In experiments on unstrained InN (P63mc), a = 3.54, c = 5.7 Å and the density is 6.88 g/cm³. At the LDA level, indium mononitride (InN) ((0001) in-plane biaxial strain of -0.8%) shows a lattice constant a of 3.470 Å, a lattice constant c of 5.692 Å, a density of 7.206 g/cm³, a mean distance to the nearest neighbour of 2.126 Å, a shortest distance from N to its first shell of neighbours of 2.126 Å and a longest distance from N to its first shell of neighbours of 2.137 Å.
When RuP2 (Pnnm) is measured, a = 5.117, b = 5.891, c = 2.871 Å (diffraction, on the paper's own axes). When RuP2 (loellingite, Pnnm) at ambient pressure is measured, the density is 6.26 g/cm³ (298 K). At the GGA-PBEsol level, marcasite-type ruthenium diphosphide in Pnnm (at 4 GPa) shows a lattice constant a of 5.088 Å, a lattice constant b of 5.848 Å, a lattice constant c of 2.840 Å, a density of 6.408 g/cm³, a mean distance to the nearest neighbour of 2.260 Å and a shortest distance from Ru to its first shell of neighbours of 2.324 Å.
According to GGA-PBEsol, Al$_4$PbSi in R3m (remark: doubtful) has a lattice constant a of 4.287 Å.
Measurements on YPdBi (F-43m) find a = 6.63 Å (half-Heusler (MgAgAs type), single crystal, X-ray diffraction). According to GGA-PBE, half-Heusler yttrium palladium bismuthide has a lattice constant a of 6.730 Å, a density of 8.812 g/cm³ and a mean distance to the nearest neighbour of 2.914 Å.
At the GGA-PBE level, Ta3NbCo8 in R3m (+3% biaxial strain in the (0001) plane) shows a lattice constant a of 4.894 Å, a lattice constant c of 22.80 Å, a density of 11.66 g/cm³, a mean distance to the nearest neighbour of 2.490 Å, a shortest distance from Nb to its first shell of neighbours of 2.738 Å and a longest distance from Nb to its first shell of neighbours of 2.953 Å.
Experiment gives GaSb (zincblende, F-43m) at ambient pressure a density of 5.614 g/cm³. At the GGA-PBEsol level, wurtzite gallium(III) antimonide (at 2 GPa) shows a lattice constant a of 4.255 Å, a lattice constant c of 7.013 Å, a density of 5.784 g/cm³, a mean distance to the nearest neighbour of 2.611 Å, a shortest distance from Sb to its first shell of neighbours of 2.611 Å and a longest distance from Sb to its first shell of neighbours of 2.622 Å.
At the GGA-PBEsol level, B$_2$Te$_5$ in I4/m shows a lattice constant a of 7.646 Å, a lattice constant c of 6.087 Å, a density of 6.155 g/cm³ and a mean distance to the nearest neighbour of 2.382 Å.
According to GGA-PBEsol, Ti$_5$CN$_4$ in R-3m ((0001) in-plane biaxial strain of -1%) has a lattice constant a of 2.957 Å, a lattice constant c of 36.79 Å, a density of 5.497 g/cm³, a mean distance to the nearest neighbour of 2.097 Å, a shortest distance from N to its first shell of neighbours of 2.093 Å and a longest distance from N to its first shell of neighbours of 2.122 Å.
According to PBE+U, Gd3Co2Sn7 in P-1 has a lattice constant a of 4.531 Å, a lattice constant b of 4.564 Å and a lattice constant c of 13.87 Å.
According to GGA-PBEsol, Ni3Sn2Bi2 in Cm (-2% biaxial strain in the (010) plane) has a lattice constant a of 12.18 Å, a lattice constant b of 4.189 Å, a lattice constant c of 5.268 Å, a density of 10.63 g/cm³, a mean distance to the nearest neighbour of 2.605 Å and a shortest distance from Bi to its first shell of neighbours of 2.598 Å.
According to PBE+U, NaLiNi$_2$F$_7$ in C2/m has a lattice constant a of 12.60 Å, a lattice constant b of 7.099 Å, a lattice constant c of 7.529 Å and a β of the conventional cell of 126.5 °.
According to GGA-PBE, TaNbO$_5$ in Pmn2$_1$ has a lattice constant a of 3.860 Å, a lattice constant b of 3.948 Å, a lattice constant c of 13.06 Å, a density of 5.904 g/cm³, a mean distance to the nearest neighbour of 1.887 Å and a shortest distance from Ta to its first shell of neighbours of 1.858 Å.
At the GGA-PBEsol level, YSc$_2$In$_2$N$_5$ in Immm ((100) in-plane biaxial strain of +1%) shows a lattice constant a of 3.271 Å, a lattice constant b of 4.721 Å, a lattice constant c of 16.31 Å, a density of 6.309 g/cm³, a mean distance to the nearest neighbour of 2.280 Å and a shortest distance from N to its first shell of neighbours of 2.243 Å.
In experiments on S (Pnnm), a = 4.725, b = 9.104, c = 14.532 Å (diffraction, on the paper's own axes). At the r2SCAN+D3(BJ) level, elemental sulfur (S) in Pnnm (remark: doubtful) shows a lattice constant a of 4.633 Å.
According to GGA-PBE, BaAl$_2$ZrO$_6$ in R32 (at 4 GPa) has a lattice constant a of 5.351 Å, a lattice constant c of 13.13 Å, a density of 5.790 g/cm³ and a mean distance to the nearest neighbour of 1.997 Å.
At the GGA-PBEsol level, Cd4SSe3 in Cm shows a lattice constant a of 15.74 Å, a lattice constant b of 4.264 Å, a lattice constant c of 7.380 Å, a density of 5.453 g/cm³, a mean distance to the nearest neighbour of 2.584 Å and a β of the conventional cell of 117.9 °.
At the GGA-PBE level, LuGaSn in Imma (at 3 GPa) shows a lattice constant a of 5.333 Å, a lattice constant b of 6.284 Å, a lattice constant c of 7.896 Å, a density of 9.121 g/cm³, a mean distance to the nearest neighbour of 2.888 Å and a shortest distance from Sn to its first shell of neighbours of 2.853 Å.
In the lab, NaMnSi2O6 (C2/c) shows a = 9.513, b = 8.621, c = 5.354 Å (295 K, on the paper's own axes). According to PBE+U, NaMnSi$_2$O$_6$ clinopyroxene has a lattice constant a of 9.658 Å, a lattice constant b of 8.745 Å, a lattice constant c of 5.435 Å and a β of the conventional cell of 105.3 °.
According to rev-vdW-DF2, SnMoS$_4$ in P-6m2 ((0001) in-plane biaxial strain of -2.4%) has a lattice constant a of 3.305 Å, a lattice constant c of 12.20 Å, a density of 4.933 g/cm³, a mean distance to the nearest neighbour of 2.487 Å, a shortest distance from Sn to its first shell of neighbours of 2.531 Å and a longest distance from Sn to its first shell of neighbours of 2.531 Å.
At the GGA-PBEsol level, μ-Ta$_7$Fe$_6$ ((0001) in-plane biaxial strain of +1.6%) shows a lattice constant a of 4.969 Å, a lattice constant c of 26.13 Å, a density of 14.28 g/cm³, a mean distance to the nearest neighbour of 2.542 Å, a shortest distance from Ta to its first shell of neighbours of 2.514 Å and a longest distance from Ta to its first shell of neighbours of 3.153 Å.
As measured, unstrained LiInTe2 (tetragonal, I-42d) has a density of 4.87 g/cm³. According to GGA-PBEsol, lithium indium ditelluride (LiInTe$_2$) in R3m ((0001) in-plane biaxial strain of +1%) has a lattice constant a of 4.552 Å, a lattice constant c of 21.52 Å, a density of 4.862 g/cm³, a mean distance to the nearest neighbour of 2.713 Å, a shortest distance from In to its first shell of neighbours of 2.684 Å and a longest distance from In to its first shell of neighbours of 2.904 Å.
As measured, ScGe (Cmcm) has a = 4.007, b = 10.06, c = 3.762 Å (powder, diffraction, on the paper's own axes). At the GGA-PBEsol level, scandium monogermanide (ScGe) in Cmcm ((100) in-plane biaxial strain of -0.5%) shows a lattice constant a of 3.985 Å, a lattice constant b of 9.958 Å, a lattice constant c of 3.723 Å, a density of 5.286 g/cm³, a mean distance to the nearest neighbour of 2.655 Å and a shortest distance from Sc to its first shell of neighbours of 2.724 Å.
At the GGA-PBEsol level, Ni$_8$CN in P4/mmm shows a lattice constant a of 3.681 Å, a lattice constant c of 7.351 Å, a density of 8.263 g/cm³ and a mean distance to the nearest neighbour of 1.985 Å.
According to GGA-PBEsol, SnGe$_3$Te$_4$ in Cm ((001) in-plane biaxial strain of +1.2%) has a lattice constant a of 7.531 Å, a lattice constant b of 4.271 Å, a lattice constant c of 13.99 Å, a density of 6.365 g/cm³, a mean distance to the nearest neighbour of 2.847 Å and a shortest distance from Ge to its first shell of neighbours of 2.808 Å.
According to GGA-PBEsol, Mg$_{14}$AlGa in Amm2 has a lattice constant a of 10.10 Å, a lattice constant b of 6.287 Å, a lattice constant c of 10.83 Å, a density of 2.110 g/cm³, a mean distance to the nearest neighbour of 3.061 Å and a shortest distance from Ga to its first shell of neighbours of 3.025 Å.
Measurements on KNbO3 (perovskite type) find a density of 4.62 g/cm³ (X-ray cell volume). According to GGA-PBEsol, rhombohedral potassium metaniobate has a lattice constant a of 5.657 Å, a lattice constant c of 6.946 Å, a density of 4.659 g/cm³, a mean distance to the nearest neighbour of 2.073 Å, a shortest distance from Nb to its first shell of neighbours of 1.902 Å and a longest distance from Nb to its first shell of neighbours of 2.111 Å.
In experiments on AlF3 (R-3c), the density is 3.07 g/cm³ (288 to 298 K). According to GGA-PBEsol, ReO3-type aluminium trifluoride has a lattice constant a of 3.608 Å, a density of 2.969 g/cm³, a mean distance to the nearest neighbour of 1.804 Å, a shortest distance from F to its first shell of neighbours of 1.804 Å and a longest distance from F to its first shell of neighbours of 1.804 Å.
Experimentally, Au2Pb (Fd-3m) has a = 7.93 Å (cF24). At the GGA-PBE level, Au$_2$Pb in Fd-3m shows a lattice constant a of 8.134 Å, a density of 14.84 g/cm³ and a mean distance to the nearest neighbour of 3.041 Å.
According to GGA-PBE, TaSi$_3$C$_4$ in Cm ((100) in-plane biaxial strain of +1.5%) has a lattice constant a of 9.676 Å, a lattice constant b of 2.629 Å, a lattice constant c of 7.273 Å, a density of 5.897 g/cm³, a mean distance to the nearest neighbour of 1.798 Å and a shortest distance from Ta to its first shell of neighbours of 2.167 Å.
As measured, AgInS2 (R-3m) has a = 3.772, c = 19.349 Å (293 K, synchrotron powder X-ray diffraction). As measured, AgInS2 (chalcopyrite, I-42d) has a density of 4.97 g/cm³. According to r²SCAN, AgInS2 in R-3m has a lattice constant a of 3.788 Å, a lattice constant c of 19.26 Å, a density of 5.971 g/cm³ and a mean distance to the nearest neighbour of 2.682 Å.
At the r²SCAN level, HfTiZr$_2$O$_8$ in I-42m (uniaxial strain ∥ [001]: -0.75%) shows a lattice constant a of 5.038 Å, a lattice constant c of 10.33 Å, a density of 6.801 g/cm³, a mean distance to the nearest neighbour of 1.983 Å, a shortest distance from Ti to its first shell of neighbours of 1.857 Å and a longest distance from Ti to its first shell of neighbours of 1.857 Å.
According to PBE+U, NaTlMnO$_2$ in P2$_1$/c has a lattice constant a of 8.547 Å, a lattice constant b of 6.151 Å, a lattice constant c of 6.358 Å and a β of the conventional cell of 102.5 °.